First-principles data

| Formula | Symmetry | System | Functional | Remark | Result | experiment |
|---|---|---|---|---|---|---|
| Ba3NBi | P63/mmc | - | optPBE-vdW | - | computed Eg 0.85 eV | - |
| In2GaP2As | P3m1 | - | TM | doubtful: it includes the strain energy of another functional's geometry | formation energy per atom -0.18 eV per atom | - |
| WPt2Ni | I-4m2 | - | N12 | - | formation energy per atom -0.20 eV per atom | - |
| ordered Hg0.5Zn0.5Se | Pmc21 | on the lattice of HgCdSe2 | mBJ | - | computed Eg 0.94 eV | - |
| L21 NbCo2Al | - | +0.8% biaxial strain in the (001) plane | WC | - | net spin moment 0.48 μ_B/atom | unstrained NbCo2Al (Fm-3m): saturation moment per atom 0.3375 μB |
| Zr2RhZn | Fm-3m | - | HSE06 | - | computed Eg 0.00 eV | - |
| ordered Mg0.4Zn0.6O | I-4m2 | -1% biaxial strain in the (001) plane | PBEsol | - | volume 11.8 Å³/atom | - |
| ordered Sc0.5In0.25Al0.25N | C2/m | - | LDA | - | directionally averaged hole effective mass (harmonic mean) 0.636 m₀ | - |